Simulation summary

Pb2BiNbO6 (space group Amm2), biaxially strained by -1% in the (010) plane by HSE06@PBE -> calculated direct gap E_g,dir 2.976 eV
GeSe, two-dimensional (2D) nanosheet by rVV10 -> VBM depth below vacuum 4.78 eV
SiO2 (space group Fddd) by non-SCC DFTB (tight binding) -> atomic volume 13.1 Å^3/atom [expt.: SiO2 (P3221): volume = 12.55 Å³/atom (diffraction)]
AuCu3Sn4 (space group P2/m), at a pressure of 4.5 GPa by PBE -> D(E) averaged from about 0.2 eV below to about 0.2 eV above E_F 0.325 states/eV per atom
Co2GeSi (space group P2_1) by PBEsol -> shortest Ge–X distance (X in the first shell) 2.343 angstrom, maximum first-shell Ge–neighbour separation r_max 2.805 angstrom
Cd2Zn3SeTe4 (space group R3m), ε = -2.4% along [1-100], all other strain components zero by PBEsol -> avg. NN distance r_NN 2.612 angstrom, shortest Zn–X distance (X in the first shell) 2.606 angstrom, maximum first-shell Zn–neighbour separation r_max 2.629 angstrom
SiSn (space group R-3m) by PBEsol -> unit-cell edge length a 4.240 angstrom, cell length c 20.70 angstrom, volumetric mass density 4.538 g/cm3, avg. NN distance r_NN 2.470 angstrom
Ti2RuAl3 (space group I-4m2), biaxially strained by +2.4% in the (001) plane by PET-OMat-S (machine-learned potential) -> atomic volume 16.0 Å^3/atom
Ga4P3As (space group Pmm2) by LDA -> electron band mass 0.34 mₑ
O1-NiO2 (space group P-3m1), +0.5% biaxial strain in the (0001) plane by PBE+D3(BJ) -> lowest zone-center optical phonon frequency (negative if imaginary) 477.8 cm^-1
CsYCdSe3 (space group Cmcm), biaxially strained by +1% in the (010) plane by rSCAN -> calculated direct gap E_g,dir 2.579 eV [expt.: CsYCdSe3 (Cmcm): optical gap = 2.54 eV (for light along the 11.1 Å axis, at an unstated temperature, by optical absorption, on a single crystal)]
cubic ZrO2 by PBEsol -> shear modulus (VRH average) 110.3 GPa, Young's modulus (Voigt–Reuss–Hill average) 289.1 GPa, elastic constant C11 548.9 GPa, elastic constant C12 107.2 GPa, elastic constant C44 66.51 GPa [expt.: Young's modulus = 200 GPa (cubic, ceramic, 293 K), C11 = 410 GPa (cubic, single crystal, Y2O3-stabilised, 4-20 wt% Y2O3), C12 = 110 GPa (cubic, single crystal), C44 = 60 GPa (cubic, single crystal, Y2O3-stabilised, 4-20 wt% Y2O3); ZrO2 (monoclinic, P21/c): shear modulus = 97 GPa (polycrystal, extrapolated to zero porosity)]
LuCuSn (space group P6_3mc) by LDA -> D(E) averaged from about 0.2 eV below to about 0.2 eV above E_F 0.154 states/eV per atom
TaAlN2 (space group P-6) by PBEsol -> atomic volume 10.5 Å^3/atom
AlN, biaxially strained by +1% in the (0001) plane by MEAM (force field) -> ΔE vs. the undeformed cell 2.216 meV/atom, ⟨σ_∥⟩ (tension positive) 3.352 GPa
InGaN2 (space group Cm), uniaxial strain ε = -3% along [001] by PBEsol -> electron band mass 0.07 mₑ
Heusler LiAg2In (space group Fm-3m) by PBEsol -> atomic volume 17.2 Å^3/atom [expt.: volume = 17.72 Å³/atom (diffraction)]
Hf2ZrTi2S10, two-dimensional (2D) nanosheet, uniaxially strained in-plane by +1%, normal to a shortest lattice vector by SevenNet-l3i5 (machine-learned potential) -> ΔE vs. the undeformed cell 0.726 meV/atom, 2D uniaxial stress σ (positive in tension) 0.628 N/m
PtNi2 (space group C2/m) by MACE-MPA-0 (machine-learned potential) -> ΔH_f -0.04 eV per atom
L12 Ni3Si, biaxially strained by +3.6% in the (111) plane by PBEsol (remark: without LO-TO splitting) -> ω_max(Γ) 316 cm^-1
Sr2HfZrO6 (space group Pmma) by PBEsol -> volumetric mass density 6.605 g/cm3, avg. NN distance r_NN 2.157 angstrom, unit-cell edge length a 8.115 angstrom, b-axis lattice constant 5.779 angstrom, cell length c 5.800 angstrom
CsRbPb2Cl6 (space group P4/mmm) by PBE -> ΔH_f -1.66 eV per atom
orthorhombic OsB2 by r2SCAN -> ΔH_f -0.22 eV per atom
CoNiCu2 (space group R-3m) by MACE-MPA-0 (machine-learned potential) -> shear modulus (VRH average) 74.48 GPa, Young's modulus (Voigt–Reuss–Hill average) 194.2 GPa, elastic constant C11 304.8 GPa, elastic constant C12 128.5 GPa, elastic constant C13 80.53 GPa, elastic constant C33 299.1 GPa
PtCuAl2 (space group P4mm) by EAM (force field) (remark: doubtful: it relaxed to a cell whose proportions differ from the given one's by over 8%) -> shear modulus (VRH average) 43.47 GPa, Young's modulus (Voigt–Reuss–Hill average) 116.3 GPa, elastic constant C11 200.1 GPa, elastic constant C12 79.22 GPa, elastic constant C13 99.22 GPa, elastic constant C33 131.6 GPa
In3GaSe3S (space group P3m1) by HSE06@PBE -> calculated VBM–CBM gap 1.14 eV
Ta (space group Im-3m), at a pressure of 10 GPa by PBE -> unit-cell edge length a 3.267 angstrom, volumetric mass density 17.23 g/cm3, avg. NN distance r_NN 2.830 angstrom, shortest Ta–X distance (X in the first shell) 2.830 angstrom, maximum first-shell Ta–neighbour separation r_max 2.830 angstrom, ΔV/V_0 -4.575 % [expt.: Ta (Im-3m) at ambient pressure: density = 16.6 g/cm³ (bulk); Ta (body-centered cubic, Im-3m) at ambient pressure: a = 3.303 Å (293 K)]
WSO6 (space group P4/mmm) by PBE -> ΔH_f -0.90 eV per atom
Au5HBr4 (space group I4/mmm) by r2SCAN+D3(BJ) -> calculated VBM–CBM gap 0.15 eV
Ta4Co7Ge6 (space group Im-3m) by LDA -> magnetic moment 0.19 μB per atom
CdSnN2 (space group P-4m2) by r2SCAN+D3(BJ) (remark: doubtful: it includes the strain energy of another functional's geometry) -> ΔH_f 0.12 eV per atom
MoSi (space group P2_13) by PBEsol -> D(E) averaged from about 0.2 eV below to about 0.2 eV above E_F 0.694 states/eV per atom